Computed values

| Compound | Symmetry | Case | lab value | Theory | Remark | Result |
|---|---|---|---|---|---|---|
| Sc4Ag2InAl | R-3m | (10-10) surface, 7.0 Å film | - | DFT (r2SCAN) | - | density of states within about 0.2 eV of the Fermi level 0.892 states/eV per atom |
| Cs5F4Cl | C2/m | (110) surface, 8.1 Å film | - | PET-MAD-S 1.6 (machine-learned potential) | - | surface energy 0.28 J/m2 |
| ordered NbAs0.5P0.5 | Pc | neutral vacant niobium site (next to 4 As and 2 P), 32-atom cell | - | DFT (PBEsol) | - | mean outward shift of the defect site's first shell of neighbours -0.065 Å; largest shift of a host atom 0.122 Å |
| BaSrAl4S8 | C222 | - | - | DFT (r2SCAN) | - | transverse speed of sound in a polycrystal 2.836 km/s; elastic Debye temperature 321.9 K |
| Cd3HgBeSTe4 | Pm | - | - | DFT (PBEsol) | - | formation energy -0.30 eV/atom |
| Cu3Nb2O8 | P-1 | - | ordered moment = 0.89 μB (triclinic, polar helicoidal magnetic phase, powder, for Cu, 1.6 K) | r2SCAN+rVV10 | not the ground state | largest spin moment on one atom 0.682 μB |
| Hf4Ti4Ni3Pd | Pm | - | - | hybrid DFT (HSE06) | - | computed band gap 0.00 eV |
| YSiTe3 | - | neutral vacant yttrium site in a sheet, 40-atom cell | - | HISS | - | electron affinity 5.98 eV |
| PbCuF4 | C2/m | (010) surface, 5.7 Å film | - | SevenNet-0 (machine-learned potential) | doubtful: the cells may differ in a second way, such as a distortion that only some of them made, so their differences needn't come from the stated change | surface energy 0.28 J/m2 |
| MgVO3 | Cmcm | - | - | mBJ | - | largest spin moment on one atom 0.937 μB |
| Sc4HfAl2 | R-3m | (10-11) surface, 8.2 Å film | - | DFT (LDA) | - | density of states within about 0.2 eV of the Fermi level 1.675 states/eV per atom |
| Sc2Mo2Cr7Co | Cmm2 | close pair | - | DFT (LDA) | doubtful: it includes the strain energy of another functional's geometry | interaction energy of the pair (negative for attraction) -0.131 eV |
| ordered InTe0.5S0.5 | Ima2 | - | - | hybrid DFT (HSE06) | - | computed band gap 0.40 eV |
| RhAu2Zn3 | P4/mmm | (110) surface, 8.6 Å film | - | DFT (PBEsol) | - | work function 4.88 eV |
| IrW3O8 | Immm | - | - | OFR2 | doubtful: it includes the strain energy of another functional's geometry | energy of mixing from IrO2 and WO2 in the P42/mnm structure 15.51 meV/atom |
| CdCo2F6 | P-31m | aluminum atom occupying a cobalt lattice site, 1 in 6 | - | PBEsol+DMFT | - | largest lasting moment of a d shell in the paramagnet 2.940 μB; largest instantaneous moment of a d shell 2.950 μB |